We ran MS-PBEl on tetragonal Ag3Cu2 (P4mm) and found that its mean density of states in a window of roughly ±0.2 eV centred on EF is 0.300 states/eV per atom.

When a (11-20)-oriented surface of hexagonal RbNiBr3 (P6_3/mmc) (10.9-Å-thick slab) is calculated with PET-OMat-S (machine-learned potential) (remark: not the ground state), the E_surf is 0.12 J m-2.

We ran WC on a (110)-oriented surface of MnP-type ZrTe (Pnma) (10.0-Å-thick slab) (remark: doubtful: it includes the strain energy of another functional's geometry) and found that its E_surf is 1.30 J m-2.

When a neutral Sr vacancy defect (v_{Sr}) in cubic ordered Ba0.75Sr0.25Au (Im-3m) (32-atom cell, chemical potentials of the pure elements) is calculated with DFT (r2SCAN), the formation enthalpy is 1.36 eV.

We ran PET-OMAD-S (machine-learned potential) on ellisite (Tl3AsS3) (R3m) and found that its mean atomic volume is 25.5 Å³ per atom. Experimentally, Tl3AsS3 (R3m) has a volume of 26.41 Å³/atom (diffraction).

When a neutral B interstitial in Hf3C2Sn (P63/mmc) (36-atom cell) is calculated with MGGAC, the mean density of states in a window of roughly ±0.4 eV centred on EF is 0.280 states/eV per atom.

We ran DFT (r2SCAN) on a neutral Y-on-Sn antisite (Y_{Sn}) in trigonal Y6CoSn2 (P31m) (supercell of 27 atoms) and found that its mean density of states in a window of roughly ±0.4 eV centred on EF is 1.017 states/eV per atom.

We ran DFT-PBEsol on the (10-10) surface of Zr2In (P63/mmc) (8.7 Å film) and found that its electron work function is 3.91 eV.

When a neutral O vacancy defect (v_{O}) (next to 1 Mn and 2 Sc) in orthorhombic Sc2MnTeO8 (Cmmm) (supercell of 24 atoms) is calculated with DFT (r2SCAN), the average outward displacement of the defect's nearest neighbors is 0.175 Å and the largest displacement of a host atom is 0.313 Å.

We ran hybrid DFT (HSE06) on monoclinic Ga5AlP4As2 (Cm) and found that its computed direct gap Eg,dir is 2.154 eV.

When a neutral As vacancy defect (v_{As}) (site 3 of 6) in trigonal InGaAl4As6 (P3m1) (supercell of 48 atoms) is calculated with hybrid DFT (HSE06), the computed highest occupied to lowest unoccupied eigenvalue gap is 0.000 eV.

We ran hybrid DFT (HSE06) on a (001)-oriented surface of YAlO3 perovskite (7.7-Å-thick slab) and found that its computed bandgap is 4.97 eV.